1. BaIn2Sb4 (Pnma, #62): r2SCAN with spin–orbit coupling electronic band gap at the r2SCAN+SOC level 0.35 eV; vs measured: band gap 0.1 eV (approximate)
2. LaZrIr2Al (I-4m2, #119): r2SCAN meta-GGA G-modulus 11.3 GPa, Young's modulus (Y) 32.9 GPa, Poisson's ratio 0.46, mass density 10.2 g/cc, bulk modulus 134 GPa, Ranganathan–Ostoja-Starzewski anisotropy index 17
3. Na3RhO4 (P2/c, #13): r2SCAN meta-GGA n(Rh 4d) per atom summed over filled states 6.8, occupied Rh 4d band centre relative to EF -4.17 eV, n(O 2p) per atom summed over filled states 5.0, occupied O 2p band centre relative to EF -2.95 eV
4. C3H3Br2Cu2N3 (P6_3mc, #186): r2SCAN+rVV10 average Cu Bader charge 0.65 e, average C Bader charge 1.16 e, average N Bader charge -1.32 e, average H Bader charge 0.14 e, average Br Bader charge -0.60 e
5. orthorhombic neodymium cobaltite: r2SCAN+U (remark: 4f levels left out) pressure coefficient of the band gap dE_g/dP -0.7 meV/GPa, theoretical change in band gap per unit volumetric strain 0.15 eV, theoretical change in the smallest direct energy gap per unit volumetric strain 0.15 eV, bulk modulus 197 GPa; vs measured: bulk modulus 165 GPa (295 K, lattice parameters under high pressure)
6. Gd2Ir2O7 (gadolinium iridate) (Fd-3m, #227): HSE06 hybrid DFT theoretical band gap 0.00 eV
7. Ti3Nb2Pt (Cmmm, #65): r2SCAN meta-GGA small-sphere absorption in water over the 400–700 nm range 13 μm²/μm³, small-sphere absorption in water over the 700–1350 nm range 3.5 μm²/μm³
8. Y3Mg2RhIr2Zn (Amm2): r2SCAN meta-GGA (remark: metallic, and in good metals electrons carry most of the heat) K/μ 2.62, longitudinal sound velocity 4.36 km/s, transverse sound velocity 2.19 km/s, mean acoustic wave velocity 2.46 km/s, Debye temp. 270 K, minimum lattice thermal conductivity κ_min 0.66 W/(m K)
9. Sc3OsAl3Si2 (P-62m): r2SCAN meta-GGA ε2^inter(3 eV) 19, ε2^inter(5 eV) 10
10. LiNp4O12 (P-1), 237Np Mössbauer spectrum: r2SCAN meta-GGA average isomer shift relative to NpAl2 -49 mm/s
11. NaFeTiS3 (P21/m): r2SCAN meta-GGA E_f -1.24 eV per atom
12. Ba3YFe2O9 (P3m1, #156): r2SCAN+U in-plane (ab) hole effective mass 5.7 m_0